First-principles data

At the GGA-PBEsol level, CsRbPdH4 (P-4n2) shows an electron effective mass of 1.11 electron masses.
According to PBEsol+D3(BJ), LaHg2Tl (Fm-3m, no. 225) has a density of states within about 0.4 eV of the Fermi level of 0.461 states/eV per atom.
According to r²SCAN, a (010)-oriented surface of Ta2NbP (Cmcm, no. 63) (9.6-Å-thick slab) has a work function of 4.34 eV.
According to r²SCAN, a zirconium dopant on a potassium site (ZrK) in rhombohedral potassium niobium oxide (R3m, no. 160) (site fraction 1/7) has a lattice constant a of 5.685 Å, a lattice constant c of 6.971 Å and a change in volume per atom of -0.518 %.
At the LDA level, a (110)-oriented surface of MgZrPdCu (F-43m, no. 216) (9.1-Å-thick slab) (remark: doubtful: it includes the strain energy of another functional's geometry) shows a surface energy of 1.60 J/m².
At the GGA-PBEsol level, a (0001)-oriented surface of Ba3MnN3 (P63/m, no. 176) (5.4-Å-thick slab) shows a density of states within about 0.2 eV of the Fermi level of 0.667 states/eV per atom, a spin polarisation near the Fermi level of 61.77 % and a largest spin moment on one atom of 0.373 μB.
At the r²SCAN level, Au substituting for Co (13-fold site) in ScTi2Co3 (P4/mmm) (1 in 12) shows a lattice constant a of 3.053 Å, a lattice constant c of 9.298 Å, a mean distance from the doped site to its 13 nearest neighbours of 2.860 Å and a change in volume per atom of 2.774 %.
According to r²SCAN, an aluminum dopant on a silicon site (AlSi) in monoclinic Pt3Si (site fraction 1/8) has a density of states within about 0.4 eV of the Fermi level of 0.349 states/eV per atom.
According to HSE06, a mercury dopant on an indium site (HgIn) in SrScPt2In (I-4m2, no. 119) (site fraction 1/5) has a density of states within about 0.4 eV of the Fermi level of 0.486 states/eV per atom.
At the OFR2 level, a neutral gallium-on-indium antisite (GaIn) (next to 2 P and 2 Sb) in In2Ga3P2Sb3 (Cm, no. 8) (30 atoms/cell) shows a calculated gap between filled and empty levels of 0.017 eV.
At the r2SCAN+D3(BJ) level, Bi substituting for Mg (site 1 of 2) in MgCdTe2 (R3m) (1 in 8) shows a net spin moment of the cell of 1 μB and a largest spin moment on one atom of 0.419 μB.
At the GGA-PBEsol level, a (11-20) surface slab of Sr2AsI (roughly 9 angstroms thick, using the ordered phase's crystallographic axes, outermost arsenic atoms replaced by nitrogen) shows a mean distance to the nearest neighbour of 2.714 Å, a height between the outermost atoms of 6.722 Å and a distance from a replaced site to the nearest atom of the rest of the film of 2.339 Å.
At the MACE-MPA-0 (machine-learned potential) level, CrCo4Rh4 (Cm, no. 8) shows a volume of 12.7 Å³ per atom.
According to MACE-MPA-0 (machine-learned potential), In2CoNiSb2 (R3m, no. 160) has a shear modulus (Hill average) of 35.21 GPa, a Young's modulus (Hill average) of 91.38 GPa, an elastic constant C11 of 120.8 GPa, an elastic constant C12 of 51.15 GPa, an elastic constant C13 of 55.10 GPa and an elastic constant C33 of 113.5 GPa.
According to HSE06, a thallium dopant on a tin site (TlSn) (next to 2 Ge, 1 Si and 1 Sn) in Sn3Ge3Si2 (Pm, no. 6) (site fraction 1/12) has a substitution energy of 1.22 eV.
According to GGA-PBEsol, Ba2SeTe (R-3m) has a volume of 38.3 Å³ per atom.
According to r2SCAN+rVV10, a palladium dopant on a germanium site (PdGe) in L12 Ni3Ge (site fraction 1/8) has a density of states within about 0.4 eV of the Fermi level of 0.781 states/eV per atom, a spin polarisation near the Fermi level of -30.51 %, a net spin moment of the cell of 4.396 μB and a largest spin moment on one atom of 0.209 μB.
According to r²SCAN, a gallium dopant on a tin site (GaSn) in Mn2AgSnSe4 (I-42m, no. 121) (site fraction 1/4) has a density of states within about 0.4 eV of the Fermi level of 0.197 states/eV per atom, a spin polarisation near the Fermi level of -6.29 %, a net spin moment of the cell of 0.661 μB and a largest spin moment on one atom of 4.333 μB.
At the TASK level, a (100)-oriented surface of germanium oxide (GeO2) (Pnma, no. 62) (9.7-Å-thick slab) shows an ionization energy of 7.21 eV.
At the GGA-PBEsol level, Al4Se3STe2 (Cm) shows a volume of 27.1 Å³ per atom.
According to r²SCAN, Ca2Cu3ZnGa4 (P-4m2, no. 115) has a lattice constant a of 4.170 Å and a lattice constant c of 10.19 Å.
At the r²SCAN level, Zn substituting for V in wolframite-type InVO4 (P2/c) (1 in 4) shows a lattice constant a of 4.812 Å, a lattice constant b of 5.574 Å, a lattice constant c of 5.000 Å, a mean distance from the doped site to its 6 nearest neighbours of 2.027 Å and a change in volume per atom of 1.661 %.
At the r²SCAN level, a (10-10)-oriented surface of RbAgF2 (R-3m, no. 166) (5.9-Å-thick slab) shows an electron affinity of 3.21 eV.
At the r2SCAN+rVV10 level, Co substituting for Sn in Cu2HgSnTe4 (I-42m) (1 in 4) (remark: doubtful: it includes the strain energy of another functional's geometry) shows a substitution energy of 0.86 eV.
According to vdW-DF3-opt1, the (001) surface of SrPtIn (P213) (3.5 Å film) (remark: doubtful: it includes the strain energy of another functional's geometry) has a surface energy of 0.86 J/m².
At the GGA-PBEsol level, CaLa3Se4 (Cmmm, no. 65) shows a density of states within about 0.4 eV of the Fermi level of 0.516 states/eV per atom.
At the r2SCAN+D3(BJ) level, VHf3TaS10 (P3m1) shows a density of states within about 0.4 eV of the Fermi level of 0.281 states/eV per atom, a spin polarisation near the Fermi level of 49.08 % and a largest spin moment on one atom of 1.287 μB.
At the GGA-PBEsol level, Cs3HSe2O8 phase III shows a volume of 19.3 Å³ per atom. In the lab, Cs3HSe2O8 (P21/m) shows a volume of 18.88 Å³/atom (diffraction).
According to vdW-DF3-opt2, Bi4Te4SeS (P2/m, no. 10) has a formation energy of -0.31 eV per atom.
At the r2SCAN+D3(BJ) level, SbVS4 (C2/m, no. 12) shows a lattice constant a of 13.06 Å, a lattice constant b of 3.494 Å, a lattice constant c of 6.240 Å, a density of 3.978 g/cm³, a mean distance to the nearest neighbour of 2.447 Å and a β of the conventional cell of 118.0 °.
At the GGA-PBEsol level, Rb4KF5 (I4/m, no. 87) shows a lowest optical phonon at the zone centre (negative if imaginary) of 75.58 cm⁻¹.
According to r²SCAN, a gallium dopant on an aluminum site (GaAl) in Sr3Al2As4 (C2/c, no. 15) (site fraction 1/8) has a substitution energy of 0.52 eV.